Simulation summary

Compound & Symmetry & Method & Result & expt. \\
\hline
tetragonal AlY$_2$Ca & P4/mmm & r²SCAN & magnetic moment per atom 0.20 μB/atom & - \\
orthorhombic PuY$_2$CeO$_8$ & Pmmm & r2SCAN+U & magnetic moment per atom 0.00 μB/atom & - \\
monoclinic Pt$_2$Ni$_2$Zr$_3$As$_4$ & Pm & r²SCAN & formation energy per atom -0.90 eV atom⁻¹ & - \\
SrCuSi2 & Pnma & r²SCAN & 4d-projected local density of states at the Fermi level per eV per strontium atom 0.35; 3d-projected local density of states at the Fermi level per eV per copper atom 0.13; 3p-projected local density of states at the Fermi level per eV per silicon atom 0.30 & - \\
Y4Pd3Ge & Pmm2 & r²SCAN & V$_{zz}$(Ge) -2.98 ×10²¹ V/m²; (V$_{xx}$ − V$_{yy}$)/V$_{zz}$ at the Ge site 0.22; magnitude of the Ge quadrupole coupling constant 14.1 MHz; Ge NQR frequency ν$_{NQR}$ (highest line) 2.34 MHz & - \\
BaPtAl3 & I4mm & r²SCAN & Pt–Al nearest-neighbor distance 2.57 angstrom; Ba–Al nearest-neighbor distance 3.37 angstrom & - \\
monoclinic TcRb$_2$Cl$_4$F$_2$ & C2/m & r2SCAN+rVV10 & spacing between the uppermost valence band and the next one of like spin 0.02 eV & - \\
cubic Cr$_2$PdS$_4$ & Fd$\bar{3}$m & r²SCAN & ⟨q$_{Bader}$⟩(Pd) 0.39 e; ⟨q$_{Bader}$⟩(Cr) 1.38 e; ⟨q$_{Bader}$⟩(S) -0.79 e & - \\
orthorhombic HfCuKF$_7$ & Cmcm & r²SCAN & band gap pressure coefficient -35.2 meV/GPa; computed band-gap deformation potential dE_g/d ln V 2.01 eV; computed V(∂E$_g$^dir/∂V) 2.00 eV; fractional change in magnetic moment per fractional change in volume 0.18; bulk modulus 57.0 GPa & - \\
monoclinic MoBaF$_7$ & P2$_1$/c & r2SCAN+U & formation energy relative to the convex hull 81 meV atom⁻¹; theoretical density 4.42 g/cm3 & - \\
tetragonal Al$_4$Ta$_2$Y & I4/mmm & r²SCAN & computed E$_g$ 0.00 eV & - \\
LaWN3 & R3m & r²SCAN & ⟨q$_{Bader}$⟩(La) 2.02 e; ⟨q$_{Bader}$⟩(W) 2.60 e; ⟨q$_{Bader}$⟩(N) -1.54 e & - \\
PaV3O6 & R3 & r2SCAN+U & electron effective mass 3.20 m₀ & - \\
NaMgF3 & Pm-3m & r²SCAN & formation energy per atom -3.46 eV atom⁻¹ & NaMgF3 (Pnma): formation enthalpy -3.557 eV/atom (298 K) \\
trigonal Th$_2$CmO$_6$ & P$\bar{3}$m1 & r²SCAN & total magnetic moment 6 μB per formula unit; magnetization 0.55 T; spin polarization ratio at the Fermi level 100 % & - \\
hexagonal InAuBa & P$\bar{6}$m2 & r²SCAN & R at λ = 450 nm 48 %; R at λ = 550 nm 57 %; R at λ = 633 nm 58 %; R at λ = 650 nm 58 % & - \\